Benchmark for AgInTe2 (I-42d)

### Lattice thermal conductivity at 300 K
| source | value | notes |
|---|---|---|
| Boltzmann equation in PET-MAD, on a structure that the potential relaxed and DFT didn't, by the Boltzmann equation in a learned potential | 1.72 W/(m K) | calculated |
| experiment | 0.8 W/(m K) | thermal conductivity, chalcopyrite, polycrystal, total thermal conductivity |
| experiment | 1.55 W/(m K) | thermal conductivity, chalcopyrite |
| experiment | 1.57 W/(m K) | thermal conductivity, polycrystal, 295 K, less the electrons' part, laser flash |